First-principles data

Compound	Space group	System	Functional	Remark	Result	measured
Li2MgMn3O8	R-3m	-	PBE+U	-	largest single-site spin moment (m_max) 3.150 μB	Li2MgMn3O8 (cation-ordered cubic spinel, P4332): ordered moment = 3 μB (powder, for Mn, 1.8 K, SQUID magnetisation isotherm up to 7 T)
Al6Pt6W	Cm	-	r²SCAN	doubtful: it includes the strain energy of another functional's geometry	E_f -0.7 eV/atom	-
ordered RuGe0.75Si0.25	R3	+2% biaxial strain in the (0001) plane	PBE	-	E_strain 12.63 meV atom⁻¹; average in-plane stress (tensile positive) 7.005 GPa	-
Cu2CoSnSe4 (copper cobalt tin selenide)	I-42m	+2.4% biaxial strain in the (110) plane	PBEsol	-	perpendicular strain ε⊥ along the (110) normal -2.405 %	-
YRbCs2F6	Fm-3m	-	PBE0@PBE	-	calculated direct band gap 9.554 eV	-
ordered TiS1.4Se0.6	P3m1	-	optB88-vdW	-	N(E) within ~0.4 eV of EF 0.252 states/eV per atom	-
AgNaB2Te4	I422	-	PBEsol	-	mean atomic volume 22 Å³/atom	-
ordered In0.25Al0.75N	P3m1	-	HSE06	-	calculated VBM–CBM gap 2.5 eV	-
Zn3ScC2	P6/mmm	-	PET-OMat-S (machine-learned potential)	-	compression modulus 125 GPa	-
LiOsO3 (lithium osmate)	R-3c	-3% biaxial strain in the (0001) plane	RPBE	-	N(E) within ~0.2 eV of EF 0.574 states/eV per atom	-
Ru2CTe	Pmn2_1	-	PET-OMAD-S (machine-learned potential)	-	mean atomic volume 15 Å³/atom	-
SnTiPb2O6	I4/m	-	PBEsol	-	E_f -1.9 eV/atom	-
HgRb2F4	I4/mmm	at 2 GPa	SevenNet-0 (machine-learned potential)	-	mean atomic volume 21 Å³/atom	-
β1-trinickel silicide	-	-	SevenNet-l3i5 (machine-learned potential)	without LO-TO splitting	ω_max(Γ) 307 cm^-1	-
InAu	Pm-3m	-	rSCAN	-	N(E) within ~0.2 eV of EF 0.420 states/eV per atom	-
NiCuSn3	P3m1	-	BLYP	-	E_f 0.2 eV/atom	-
In5Y3N8	Cmm2	-	GLLB-SC	-	average electron effective mass 0.21 m0	-
PbCuKN2	P-4m2	-	PET-MAD-S 1.6 (machine-learned potential)	-	softest optical mode frequency at q = 0 (negative if unstable) -30.15 cm^-1	-
LiAlS2 (lithium aluminum disulfide)	P3m1	-	GW (G0W0@PBE)	-	calculated VBM–CBM gap 3.3 eV	-
ReWS4	P-6m2	at 6 GPa	MS2	-	calculated VBM–CBM gap 0.0 eV	-
KAsO2 (potassium arsenite)	Pbcm	-2% biaxial strain in the (100) plane	PBEsol	-	softest optical mode frequency at q = 0 (negative if unstable) 38.48 cm^-1; mean high-frequency relative permittivity 3.328; polarization-averaged long-wavelength refractive index 1.824	-
VTi2LiF11	C2/m	-	PBE+U	-	calculated E_CBM − E_VBM over the mesh k-points only (may exceed the true Eg, taken as 0 if below 0.1 eV) 0.42 eV	-
ordered Zr0.5Ti0.5S2	P-3m1	+3% biaxial strain in the (0001) plane	HSE06	doubtful: the step to a band edge, which was taken from another method's bands, may not hold here	calculated VBM–CBM gap 0.9 eV	-
TiSi3O8	C2/m	-	PBE	without LO-TO splitting	ω_max(Γ) 862 cm^-1	-